First-principles data

RuCoPtNi (P4mm, no. 99), (110) face, 3.7 Å film
functional: DFT-PBEsol
⟨d_NN⟩: 2.423 angstrom
slab thickness d between the centres of the outermost atoms: 1.964 angstrom
minimum atomic pair distance r_min: 2.400 angstrom

Al2O3 (R-3), Si substituting for Al (site 2 of 3), 1 in 16
functional: DFT-PBE
total magnetic moment per cell: 0.924 μB
maximum local spin moment: 0.332 μB

GeSiO4 (P21212)
functional: DFT-PBE
V/N: 8.7 Å^3/atom

ZnGeN2 (R3m, no. 160), (11-20) face, 8.0 Å film
functional: DFT-PBEsol
surface energy σ: 1.36 J m⁻²

A15 Nb3Sn (Pm-3n, no. 223), neutral Sn antisite on the Nb site, 32-atom cell, Nb-rich
functional: DFT-r2SCAN
defect formation enthalpy ΔH_f: 1.29 eV

WMoO6 (P4mm, no. 99), Ta-for-W substitution, 1 in 4
functional: DFT (LDA)
lattice parameter a: 5.299 angstrom
c: 3.904 angstrom
mean distance between the dopant and its 6 nearest neighbours: 1.962 angstrom
relative change in volume per atom: 0.888 %

BaTaSbO6 (P312, no. 149)
functional: DFT-PBEsol
electron effective mass: 0.56 m_0

YSc2In3N6 (P3m1), neutral Sc vacancy (site 1 of 2), 36-atom cell, from the pure elements
functional: DFT-PBEsol
defect formation enthalpy ΔH_f: 9.45 eV

BiSbSeTe2 (C2/m, no. 12)
functional: r²SCAN+D3(BJ)
formation energy: -0.27 eV per atom

Co2PtSi6 (P-3m1), (10-10) surface, 6.6 Å film
functional: DFT-r2SCAN
D(E) averaged from about 0.2 eV below to about 0.2 eV above E_F: 0.464 states/eV per atom

GeCrTe3 (R-3, no. 148)
functional: rev-vdW-DF2
net magnetization: 0.60 μB/atom
expt.: net moment 0.6 μB/atom (roughly, at 2 K, by SQUID magnetometry, on a single crystal)

In2AlP3 (Cc, no. 9), (010) face, 18.2 Å film
functional: DFT-PBEsol
electron affinity: 4.28 eV

In2PAs (I-42d, no. 122), (110) face, 17.2 Å film
functional: DFT-r2SCAN
electron affinity: 4.21 eV

HfSn2S4Se2, isolated sheet
functional: DFT-PBE
lattice parameter a: 3.731 angstrom
cell parameter along the b axis: 19.54 angstrom
thickness between the outermost atoms: 3.199 angstrom

MgZnO2 (R-3m, no. 166), Bi-for-Zn substitution, 1 in 8
functional: DFT-r2SCAN
theoretical largest eigenvalue gap in the neighborhood of the Fermi level: 2.056 eV
theoretical E_gap (HOMO-LUMO): 0.000 eV
expt.: Mg0.5Zn0.5O (alloy): band gap 4.5 eV (film, metastable solid solution)

CsLiTeO4 (I-4, no. 82)
functional: HSE06@PBE
theoretical E_g^dir: 4.656 eV